Benchmark for C11H15AuCl2N2O2 (P1)

Volume
- calculated, r2SCAN+D3(BJ): 9.87 Å³/atom
- calculated, r2SCAN+D3(BJ)-ATM: 9.979 Å³/atom
- expt.: 10.55 Å³/atom (296 K, diffraction)